With DFT-PBEsol, we obtain for MgZn3O4 in I-42m (+2.4% biaxial strain in the (001) plane) a perpendicular strain ε_⊥ along the (001) normal of -3.928 %.
Calculations on LaCu₂ in P6/mmm, no. 191 with DFT-PBE yield an a-axis length of 4.347 Å, a unit-cell parameter c of 3.846 Å, a density of 7.018 g/cc, an average nearest-neighbour interatomic distance of 2.727 Å, a minimum distance from La to its nearest neighbors of 3.162 Å and a d_max from La to its first coordination shell of 3.162 Å. Experiment gives it a = 4.346, c = 3.82 Å (300 K, powder X-ray diffraction).
Calculations on GaAlN₂ in P3m1, no. 156 (P3m1-type order, 33% pairs of dissimilar atoms) with PBE+D3 (remark: doubtful: it includes the strain energy of another functional's geometry) yield an E_form of -1.02 eV atom⁻¹.
With PBE+D3(BJ), we obtain for 1T-NiTe₂ in P3̄m1, no. 164 (uniaxial strain ε = -1% along [0001]) a cell volume per atom of 21.6 Å^3/atom. Experiment gives unstrained NiTe2 (P-3m1) a volume of 22.94 Å³/atom (diffraction).
Calculations on Zn4SSeTe2 in Cm with DFT-PBEsol yield a mean distance d_avg of the 4 nearest atoms from the Zn site of 2.512 Å.
With DFT-r2SCAN, we obtain for L12 Pt₃Zn in Pm3̄m, no. 221 a near-Fermi-level density of states (DOS, window half-width ≈ 0.2 eV) of 0.958 states/eV per atom and a Fermi velocity averaged over the Fermi surface of 3.981 10⁵ m/s.
Calculations on TiTa2Al9 in Fmmm (+0.5% biaxial strain in the (001) plane) with DFT-PBEsol yield a near-Fermi-level density of states (DOS, window half-width ≈ 0.4 eV) of 0.267 states/eV per atom, an elastic strain energy of 0.796 meV atom⁻¹ and a mean biaxial stress (tension positive) of 1.637 GPa.
With rigid-ion Morse (force field), we obtain for Ca₃ZnO₄ in Imm2, no. 44 (remark: doubtful: it relaxed to a cell whose proportions differ from the given one's by over 8%; without LO-TO splitting) an ω_max(Γ) of 601 cm-1.
With PET-MAD-S 1.6 (machine-learned potential), we obtain for L10 TiGa ((001) plane strained biaxially by -1.2%) an elastic strain energy of 2.738 meV atom⁻¹ and a mean biaxial stress (tension positive) of -2.493 GPa.
With GFN1-xTB (tight binding), we obtain for HfTi₃O₈ in C2/m, no. 12 a cell volume per atom of 9.7 Å^3/atom.
With MACE-MPA-0 (machine-learned potential), we obtain for WC-type HfS a lowest q = 0 optical phonon frequency ν_opt (minus sign if imaginary) of 240.8 cm-1.
Calculations on SnSiO₄ in Cmmm, no. 65 with GW (G0W0@PBE) yield a calculated E_gap of 3.73 eV.
With DFT-PBEsol, we obtain for Li₂SnWO₆ in R3, no. 146 a calculated minimum vertical band gap of 2.784 eV.
Calculations on Mn₂AuAl in Pmmm, no. 47 ((001) plane strained biaxially by -1.5%) with DFT-r2SCAN yield a net magnetization of 1.74 Bohr magnetons per atom.
With optB88-vdW, we obtain for B2 TiPt in Pm-3m a cell volume per atom of 16.0 Å^3/atom. In experiments on TiPt (Pm-3m), the volume is 16.26 Å³/atom (diffraction).
Calculations on YLuSi₂O₇ in C2, no. 5 (uniaxial strain ε = -0.8% along [001]) with DFT-PBE (remark: doubtful) yield a directional harmonic mean hole mass ⟨1/m_h*⟩⁻¹ of 2.485 m₀.
Calculations on α-Li₃N with DFT-PBEsol yield a lowest q = 0 optical phonon frequency ν_opt (minus sign if imaginary) of -96.77 cm-1.
With rSCAN, we obtain for Ge₂ZrNbO₆ in Pmm2, no. 25 (under 3 GPa) a near-Fermi-level density of states (DOS, window half-width ≈ 0.2 eV) of 0.220 states/eV per atom.
With MACE-MPA-0 (machine-learned potential), we obtain for Sc₂Y₃In₃O₁₂ in R3, no. 146 a second-order elastic constant C44 of 62.68 GPa, a Poisson's ratio from the Hill-averaged bulk and shear moduli of 0.316, a v_L (polycrystal) of 6.489 km/s, a speed of sound (shear waves, polycrystal) of 3.369 km/s and a Debye temperature from elastic wave velocities of 471.1 K.
Calculations on a freestanding sheet of Sb₂Te₃ (+4% in-plane uniaxial strain perpendicular to the shortest lattice vector, other dimensions fixed) with DFT (LDA) yield a directional harmonic mean hole mass ⟨1/m_h*⟩⁻¹ of 0.315 m₀, an elastic strain energy of 2.706 meV atom⁻¹ and a uniaxial stress (tension positive) of 0.530 N/m.
With DFT-r2SCAN, we obtain for cotunnite-type CaH₂ in Pnma, no. 62 a calculated minimum vertical band gap of 4.301 eV.
With optB88-vdW, we obtain for Co₂GaAl in P4/mmm, no. 123 ((100) plane strained biaxially by -0.8%) a near-Fermi-level density of states (DOS, window half-width ≈ 0.2 eV) of 0.535 states/eV per atom, a Fermi velocity averaged over the Fermi surface of 2.500 10⁵ m/s, an elastic strain energy of 0.659 meV atom⁻¹ and a mean biaxial stress (tension positive) of -1.411 GPa.
With PBE0@PBE, we obtain for InGa2N3 in Cm (+1% biaxial strain in the (100) plane) a calculated minimum vertical band gap of 2.063 eV.
Calculations on LuVIn in Fmm2 (+1.5% biaxial strain in the (010) plane) with MACE-MPA-0 (machine-learned potential) yield a cell volume per atom of 22.0 Å^3/atom.
With DFT-PBEsol, we obtain for CoAg in P6̄m2, no. 187 an a-axis length of 2.669 Å, a unit-cell parameter c of 4.470 Å, a density of 10.05 g/cc, an average nearest-neighbour interatomic distance of 2.669 Å, a minimum distance from Ag to its nearest neighbors of 2.669 Å and a d_max from Ag to its first coordination shell of 2.715 Å.
With LAK, we obtain for Fe2Co3Pt3 in P-4m2 (on the lattice of Fe2Co3Ni3) a net magnetization of 1.52 Bohr magnetons per atom.
Calculations on Ta₃V₃GaGe in R3, no. 146 (under 10 GPa) with DFT-PBEsol yield a cell volume per atom of 14.3 Å^3/atom.
With DFT-PBE, we obtain for NiAs-type TiSb in P63/mmc a calculated E_gap of 0.00 eV.
With DFT-PBEsol, we obtain for IrAg in Cmmm, no. 65 a cell volume per atom of 15.4 Å^3/atom.
With MACE-MPA-0 (machine-learned potential), we obtain for Mg₂Zn₃O₅ in R3m, no. 160 ((101̄0) plane strained biaxially by -1%) an elastic strain energy of 1.462 meV atom⁻¹ and a mean biaxial stress (tension positive) of -1.897 GPa.
Calculations on LiBiHf₂O₆ in I4̄2m, no. 121 with DFT-PBEsol yield a cell volume per atom of 12.8 Å^3/atom.
Calculations on NbWMo₂Se₈ in P3m1, no. 156 with GFN1-xTB (tight binding) yield a calculated E_gap of 0.00 eV.